BiSeI (bismuth selenoiodide) in Pnma
functional: r²SCAN0
calculated energy band gap: 3.1 eV
experiment: band gap = 1.32 eV (SbSI type)

cubic cadmium telluride
functional: r²SCAN+rVV10, Reuss's bound at 300 K
compression modulus: 42 GPa
experiment: bulk modulus = 42 GPa (zincblende)

beta-CdP2 in P43212, on the r2SCAN structure
functional: HSE06 hybrid DFT
remark: on the structure from r²SCAN
high-frequency relative permittivity: 8.17
experiment: CdP2 (tetragonal): electronic permittivity = 8.1 (single crystal, in the basal plane, 300 K, infrared reflectivity oscillator fit)

rock-salt LiBr in Fm-3m
functional: DFT (PBE)
maximum Gamma-point phonon wavenumber with the LO-TO correction: 321 1/cm
Γ-point LO phonon wavenumber: 321 1/cm
experiment: zone-centre LO phonon = 325 cm⁻¹ (NaCl type, infrared reflectivity oscillator fit)

2-manganese tetraphosphide
functional: revPBE+D3
local spin moment on Mn: 0.00 μ_B

NiCr2O4 in Fd-3m
functional: vdW-DF2
average volume per atom: 11 A^3/atom
experiment: volume = 10.24 Å³/atom (302 K, diffraction)

pyrite-type NiSe2 in Pa-3
functional: RPBE
average volume per atom: 18 A^3/atom
experiment: volume = 17.67 Å³/atom (diffraction)

PdSe in P42/mbc
functional: DFT (PBEsol)
formation energy per atom: -0.3 eV/atom